crystal, space group, system, experiment, functional, remark, computed band gap [eV]
Ba1 O3 Pd1, "P63mc, hexagonal", -, -, HSEsol+SOC, -, 3.3
Ga4 P1 Sb3, "P-43m, cubic", "uniaxial ε_[111] = -4.5%, ε_⊥ = 0", -, LAK, doubtful: the gap is so narrow that the bands may be crossed or inverted, 0.1
LiGaSeS, I212121, +1.5% biaxial strain in the (001) plane, -, DFT-LDA, -, 2.4
F2 Te1 Th1, "Pmmn, orthorhombic", -, -, r²SCAN, -, 1.6
Au2 Mg1 Se3 Sn1 Te1, "Cm, monoclinic", -, -, HSE, -, 0.5
Al3 Ba1 Ga4, "P4/mmm, tetragonal", -, -, HSE, -, 0.0
Co3Ni, Pm-3m, -, -, HSEsol, -, 0.0
Ga2 In2 Se3 Te3, "Cm, monoclinic", -, -, HSE06+D3(BJ), -, 1.1
S3 Sc2 Y1, "P-3m1, trigonal", -, -, WC+SOC, -, 0.0
NbFeSb half-Heusler, -, -, "band gap = 0.51 eV (at an unstated temperature, from high-temperature transport measurements)", GW (G0W0@HSE06), -, 0.4
Br2 Cl1 In1 Mg1, "P4/mmm, tetragonal", "ε_[110] = +2%, uniaxial", -, GGA-PBEsol, -, 2.6
wurtzite BN, -, "ε_[11-20] = -2.4%, uniaxial", "unstrained BN (phase not stated): band gap = 6.4 eV (300 K, indirect)", GFN1-xTB (tight binding), -, 9.4